InBr2 (Pnna), (001) surface, 5.2 Å film / HISS / electron affinity: 3.10 eV
Sc3PtGa5 (P-62m), (10-10) surface, 22.9 Å film / HSEsol / workfunction: 3.87 eV
rhombohedral Mg3CdZn3O7 (magnesium cadmium zinc oxide) (R3m), neutral vacant Zn site (site 3 of 3), 42-atom supercell / HSE06 hybrid DFT / calculated largest energy gap near the Fermi level: 1.154 eV / net spin magnetic moment per cell: 2 μB / highest spin moment of any atom: 0.460 μB
triclinic Ta2WMoSe8 (tantalum tungsten molybdenum selenide) (P1), S incorporated on the Se sublattice (site 7 of 8), 1/16 substitution / r2SCAN+rVV10 / a-axis lattice constant: 3.374 angstrom / cell length b: 5.847 angstrom / lattice constant c: 13.37 angstrom / mean dopant–neighbour distance over the 3 closest atoms: 2.421 angstrom / relative change in mean atomic volume: -0.747 %
BaSrCdAs2 (Cmc21), (100) surface, 9.0 Å film / r2SCAN+D3(BJ)-ATM / surface energy: 0.97 J/m^2
Sr2ZnGeN (P21/m), (010) surface, 3.8 Å film / GGA-PBEsol / electron affinity: 1.90 eV
trigonal Mo1 Se3 Te1 W1 (P-3m1), Sb incorporated on the Se sublattice (site 1 of 3), 1/24 substitution / rev-vdW-DF2 / calculated largest energy gap near the Fermi level: 0.289 eV / calculated E_LUMO − E_HOMO: 0.000 eV
tetragonal indium monotelluride (I4/mcm), vanadium incorporated on the In sublattice (4-fold site), 1/16 substitution / HISS (remark: doubtful: the run may have ended in a false, metastable or unconverged electronic or spin state) / calculated largest energy gap near the Fermi level: 0.564 eV / highest spin moment of any atom: 2.713 μB; vs experiment: undoped InTe (tetragonal TlSe-type, I4/mcm): band gap 0.4 eV (77 K, scanning tunnelling spectroscopy)
hexagonal Y3PdZn3Si2 (yttrium palladium zinc silicide) (P-62m), (10-10) face, 11.7 Å thick / PET-OMat-S (machine-learned potential) / surface energy: 1.26 J/m^2
orthorhombic Cd4 Hg1 Se1 Te4(100) surface (Imm2), 9.1 Å thick / TASK / electron affinity: 3.43 eV
Y3Cu2 (Cmmm), (100) surface, 4.4 Å film / MS0 (remark: doubtful: it includes the strain energy of another functional's geometry) / surface energy: 1.13 J/m^2
tetragonal TaVW4Mo2 intermetallic (P-4m2), neutral Ta on the vanadium site, 32-atom supercell, referenced to the pure elements / r2SCAN meta-GGA / defect formation enthalpy ΔH_f: -0.06 eV